We ran r2SCAN on ν-DyBO3 [P-1] (remark: 4f moments left out) and found that its magnetic moment is 0.0 μB/atom.
We ran an index that was given by hand on MnPd₇Ge₂ [I4/mmm, no. 139] (gap: HSE06) (remark: with an index that was given by hand) and found that its mask's difference in best focus between two pitches is 10.7 nm, its thickness for an optical density of 3 at 193 nm is 68 nm, its contrast of the mask's dense lines is 94.7 %, its film's refractive index n at 193 nm is 1.22 and its film's extinction coefficient k at 193 nm is 1.64.
When monoclinic double perovskite Sr₂InNbO₆ is calculated with r2SCAN, the volume is 13 Å³/atom. In experiments on Sr2InNbO6 (P21/c), the volume is 13.36 Å³/atom (diffraction).
We ran r²SCAN+rVV10 on InGaAsP [R3m, no. 160] and found that its lattice thermal conductivity along a at 300 K by the Boltzmann equation in r2SCAN is 22.52 W/(m K), its lattice thermal conductivity along b at 300 K by the Boltzmann equation in r2SCAN is 22.52 W/(m K), its lattice thermal conductivity along c at 300 K by the Boltzmann equation in r2SCAN is 20.28 W/(m K), its free path beyond which half of the heat is carried at 300 K by the Boltzmann equation in r2SCAN is 240.8 nm, its mean lattice thermal conductivity with one isotope of each element at 300 K by the Boltzmann equation in r2SCAN is 21.95 W/(m K) and its share of the heat-carrying phonons' scattering that is by four-phonon collisions at 300 K by the Boltzmann equation in r2SCAN is 14.4 %.
We ran r2SCAN on Y₈Sc₇Ga [P6̄m2, no. 187] and found that its formation energy is 0.0 eV/atom.
When NaSn₄Se₈ [P3̄m1, no. 164] is calculated with r²SCAN+rVV10, the volume is 28 Å³/atom.
When SrCa₂Ag [Cmcm, no. 63] is calculated with r2SCAN, the root-mean-square Fermi velocity is 4.17 10⁵ m/s, the plasma frequency along a is 3.23 eV, the plasma frequency along b is 3.03 eV and the plasma frequency along c is 3.52 eV.
We ran HSE06 on CaFe2O4-type SrIn₂O₄ and found that its magnetic moment is 0.0 μB/atom.
We ran r2SCAN on Ag₂HgSnSe₂S₂ [C2, no. 5] and found that its formation energy is -0.3 eV/atom.
We ran Meep, on r²SCAN+rVV10 on Cs₃Tl₇Bi₄ [Immm, no. 71] and found that its wire-grid extinction ratio at 248 nm is 14.9 dB and its wire-grid transmittance at 248 nm is 40 %.
We ran r2SCAN on Mn₆RhPt [P4/mmm, no. 123] and found that its shear modulus is 77 GPa and its Young's modulus is 192 GPa.
When Cu2HgSnS4 [I-42m] is calculated with r²SCAN+rVV10, the shear modulus is 23 GPa and the Young's modulus is 64 GPa.
When Ag₂BeSnSe₄ [I4̄, no. 82] is calculated with HSE06, the volume is 25 Å³/atom.
We ran r2SCAN on a (101̄1)-oriented HfZr₂Co₉ surface [R3̄m, no. 166] and found that its surface energy is 2.3 J/m2.
When orthorhombic Bi₂SiO₅ [Cmc2₁, no. 36] is calculated with r2SCAN, the volume is 14 Å³/atom.
When a (110)-oriented MgTe surface [Fm3̄m, no. 225] is calculated with r2SCAN, the surface energy is 0.4 J/m2.